First-principles data

Q: What does PBE give for LuCo₆Ge₆ (#191)?
A: The density is 9.164 g/cm³, the mean distance to the nearest neighbour is 2.463 Å, the lattice constant a is 5.078 Å, the lattice constant c is 7.826 Å and the mean distance from the Lu site to its 20 nearest neighbours is 3.073 Å.

Q: What does PBE give for CdZnSn₂Sb₄ (#42)?
A: The density is 5.453 g/cm³ and the mean distance to the nearest neighbour is 2.742 Å.

In the lab, FeP (Pnma) shows a density of 6.07 g/cm³ (MnP type, 298 K) and a = 5.099, b = 3.251, c = 5.695 Å (diffraction, on the paper's own axes).
Q: What does PBEsol give for MnP-type FeP (Pnma)?
A: The density is 6.575 g/cm³, the mean distance to the nearest neighbour is 2.207 Å, the lattice constant a is 5.104 Å, the lattice constant b is 3.007 Å, the lattice constant c is 5.716 Å and the mean distance from the P site to its 6 nearest neighbours is 2.264 Å.

Task: estimate the PBEsol result for Co₅Pt₃SiGe₃ (#156).
Answer: density 12.31 g/cm³, mean distance to the nearest neighbour 2.385 Å, lattice constant a 3.972 Å, lattice constant c 11.12 Å and mean distance from the Pt site to its first shell of neighbours 2.758 Å

Task: estimate the PBEsol result for AuNiPdGe (P3m1).
Answer: density 12.30 g/cm³, mean distance to the nearest neighbour 2.520 Å, lattice constant a 2.876 Å, lattice constant c 8.191 Å and mean distance from the Ge site to its 3 nearest neighbours 2.341 Å

Task: estimate the PBE result for ThCr2Si2-type BaCo₂As₂ (#139) (collinear AFM, moments changing sign from one (110) plane to the next).
Answer: density 6.810 g/cm³ and mean distance to the nearest neighbour 2.539 Å

Task: estimate the PBE result for GdCo2GeSi (I4mm).
Answer: density 8.065 g/cm³, mean distance to the nearest neighbour 2.442 Å, lattice constant a 3.933 Å, lattice constant c 10.01 Å and mean distance from the Gd site to its 22 nearest neighbours 3.325 Å

Q: What does PBE give for In₂AlAsSb₂ (#12)?
A: The density is 5.883 g/cm³, the mean distance to the nearest neighbour is 2.763 Å, the lattice constant a is 6.220 Å, the lattice constant b is 5.891 Å, the lattice constant c is 17.73 Å and the β of the conventional cell is 91.70 °.

Q: What does PBE give for PtNiSi2 (Pmc21)?
A: The density is 9.350 g/cm³, the mean distance to the nearest neighbour is 2.338 Å, the lattice constant a is 3.477 Å, the lattice constant b is 5.855 Å, the lattice constant c is 5.407 Å and the mean distance from the Pt site to its 10 nearest neighbours is 2.645 Å.

Q: What does PBEsol give for Cd2SeTe (P3m1)?
A: The density is 5.734 g/cm³, the mean distance to the nearest neighbour is 2.683 Å, the lattice constant a is 4.450 Å, the lattice constant c is 7.284 Å and the mean distance from the Cd site to its 4 nearest neighbours is 2.730 Å.

In the lab, Ge (α, Fd-3m) shows a density of 5.32 g/cm³.
Q: What does r2SCAN give for germanium-II?
A: The density is 6.491 g/cm³, the mean distance to the nearest neighbour is 2.659 Å, the lattice constant a is 5.128 Å, the lattice constant c is 2.827 Å and the mean distance from the Ge site to its 6 nearest neighbours is 2.715 Å.

Experiment gives GeO2 (P42/mnm) a density of 6.28 g/cm³ (argutite, from X-ray cell) and a = 4.396, c = 2.863 Å (tetragonal).
Q: What does PBEsol give for rutile germania?
A: The density is 6.106 g/cm³, the mean distance to the nearest neighbour is 1.890 Å, the lattice constant a is 4.435 Å, the lattice constant c is 2.893 Å and the shortest distance from Ge to another atom is 1.890 Å.

Q: What does PBEsol give for DyPtBi (F-43m) (+1.2% biaxial strain in the (001) plane)?
A: The density is 12.55 g/cm³, the mean distance to the nearest neighbour is 2.898 Å, the shortest distance from Dy to its first shell of neighbours is 2.898 Å, the longest distance from Dy to its first shell of neighbours is 2.898 Å and the strain normal to the (001) plane is -1.088 %.

Q: What does r2SCAN give for ordered Cs₀.₅K₀.₅ (#221) (-3% (001) biaxial strain)?
A: The density is 1.457 g/cm³, the mean distance to the nearest neighbour is 5.040 Å, the shortest distance from Cs to its first shell of neighbours is 5.040 Å, the longest distance from Cs to its first shell of neighbours is 5.040 Å and the strain normal to the (001) plane is 6.047 %.

Q: What does PBEsol give for Pb₂ZrRuO₆ (#123)?
A: The density is 8.857 g/cm³, the mean distance to the nearest neighbour is 2.158 Å, the lattice constant a is 4.034 Å, the lattice constant c is 8.095 Å and the mean distance from the Pb site to its 12 nearest neighbours is 2.856 Å.

In the lab, NbPt2 (Immm) shows a = 2.801, b = 3.951, c = 8.459 Å (diffraction, on the paper's own axes).
Task: estimate the PBEsol result for NbPt₂ (#71).
Answer: density 17.21 g/cm³, mean distance to the nearest neighbour 2.784 Å, lattice constant a 2.788 Å, lattice constant b 3.954 Å, lattice constant c 8.456 Å and mean distance from the Nb site to its 12 nearest neighbours 2.798 Å

In experiments on Ni (Fm-3m), the density is 8.9 g/cm³ (fcc, 298 K) and a = 3.524 Å (powder, standard reference value, from (222) reflection, X-ray diffraction).
Q: What does PBEsol give for Ni (Fm-3m)?
A: The density is 9.399 g/cm³, the mean distance to the nearest neighbour is 2.448 Å, the lattice constant a is 3.462 Å and the mean distance from the Ni site to its 12 nearest neighbours is 2.448 Å.

Task: estimate the PBE+D3(BJ) result for TiReS₂Te₂ (#187).
Answer: density 7.251 g/cm³, mean distance to the nearest neighbour 2.576 Å, lattice constant a 3.384 Å, lattice constant c 12.78 Å and mean distance from the Ti site to its 6 nearest neighbours 2.740 Å

Task: estimate the PBE result for Mg₂HfGeO₆ (#146).
Answer: density 6.022 g/cm³, mean distance to the nearest neighbour 1.980 Å, lattice constant a 5.193 Å, lattice constant c 14.02 Å and mean distance from the Hf site to its 6 nearest neighbours 2.106 Å

Task: estimate the PBE result for ZrS₂O₆ (#205).
Answer: density 2.737 g/cm³, mean distance to the nearest neighbour 1.613 Å, lattice constant a 8.481 Å and mean distance from the Zr site to its 6 nearest neighbours 2.093 Å

Task: estimate the PBEsol result for SnPb₃C₄ (#156).
Answer: density 9.270 g/cm³, mean distance to the nearest neighbour 2.238 Å, lattice constant a 3.677 Å, lattice constant c 12.06 Å and mean distance from the Pb site to its 4 nearest neighbours 2.269 Å

Task: estimate the PBEsol result for Sc₂TiNbAg₄ (#25).
Answer: density 7.748 g/cm³, mean distance to the nearest neighbour 2.853 Å, lattice constant a 2.961 Å, lattice constant b 4.734 Å, lattice constant c 10.12 Å and mean distance from the Ti site to its 12 nearest neighbours 2.929 Å

Task: estimate the PBE result for Hf2Sb (P4/nmm).
Answer: density 11.96 g/cm³, mean distance to the nearest neighbour 2.901 Å, lattice constant a 4.092 Å, lattice constant c 7.942 Å and mean distance from the Hf site to its first shell of neighbours 3.165 Å

Q: What does rev-vdW-DF2 give for SiMoN₂Cl₄ (#38)?
A: The density is 2.423 g/cm³, the mean distance to the nearest neighbour is 1.934 Å, the lattice constant a is 5.670 Å, the lattice constant b is 10.76 Å, the lattice constant c is 6.603 Å and the mean distance from the Cl site to its first shell of neighbours is 2.143 Å.

Q: What does PBEsol give for Li₂Ni₂CS (#99)?
A: The density is 4.005 g/cm³, the mean distance to the nearest neighbour is 2.130 Å, the lattice constant a is 3.474 Å, the lattice constant c is 6.023 Å and the mean distance from the Ni site to its 4 nearest neighbours is 2.162 Å.

Q: What does PBEsol give for ordered MgSe₀.₅Te₀.₅ (#160)?
A: The density is 3.578 g/cm³, the mean distance to the nearest neighbour is 2.628 Å, the lattice constant a is 4.370 Å, the lattice constant c is 21.48 Å and the mean distance from the Mg site to its 4 nearest neighbours is 2.683 Å.

Q: What does r2SCAN give for LiBe2Ge2 (P4/nmm)?
A: The density is 3.937 g/cm³, the mean distance to the nearest neighbour is 2.385 Å, the lattice constant a is 3.750 Å, the lattice constant c is 10.21 Å and the mean distance from the Li site to its 16 nearest neighbours is 3.031 Å.

When YAlO3 (Pnma) is measured, the density is 5.35 g/cm³ (orthorhombic perovskite) and a = 3.68 Å (perovskite, pseudocubic one-formula cell, on the paper's own axes).
Q: What does PBEsol give for YAP (yttrium orthoaluminate)?
A: The density is 5.355 g/cm³, the mean distance to the nearest neighbour is 1.973 Å, the lattice constant a is 5.344 Å, the lattice constant b is 7.370 Å, the lattice constant c is 5.161 Å and the shortest distance from Al to another atom is 1.904 Å.

In the lab, Ti2Ga3 (P4/m) shows a = 6.284, c = 4.01 Å (Ti2Ga3 type (tP10), X-ray powder diffraction).
Q: What does PBEsol give for Ti₂Ga₃ (#83)?
A: The density is 6.670 g/cm³, the mean distance to the nearest neighbour is 2.626 Å, the lattice constant a is 6.206 Å, the lattice constant c is 3.942 Å and the mean distance from the Ti site to its 12 nearest neighbours is 2.787 Å.

Q: What does PBEsol give for LiScS₂ (#187)?
A: The density is 2.357 g/cm³, the mean distance to the nearest neighbour is 2.498 Å, the lattice constant a is 4.346 Å, the lattice constant c is 4.996 Å and the mean distance from the Sc site to its 4 nearest neighbours is 2.504 Å.

Task: estimate the PBE result for Ta2InC (P63/mmc).
Answer: density 12.88 g/cm³, mean distance to the nearest neighbour 2.400 Å, lattice constant a 3.169 Å, lattice constant c 14.49 Å and mean distance from the Ta site to its 3 nearest neighbours 2.187 Å

Task: estimate the PBE result for Co₃Ni₃Cd₂C₂ (#99).
Answer: density 8.811 g/cm³, mean distance to the nearest neighbour 2.067 Å, lattice constant a 3.841 Å and lattice constant c 7.688 Å